DFT results

## Ca2Zn2Sb2O (P63/mmc)
AM05+U results
computed minimum direct band gap: 1.291 eV

## MgZn₂O₃ (P3m1, trigonal), (0001)-plane biaxial strain: +1%
r2SCANh results
computed minimum direct band gap: 2.630 eV
experimental value: MgZn2O3 (alloy, P63mc): band gap = 3.99 eV (film, optical transmission)

## MgSn4Se5 (C2/m)
PBE0 results
computed minimum direct band gap: 1.002 eV

## Al₂Te₅ (Cmc2₁, orthorhombic), (001)-plane biaxial strain: +2%
optB88-vdW results
computed minimum direct band gap: 1.094 eV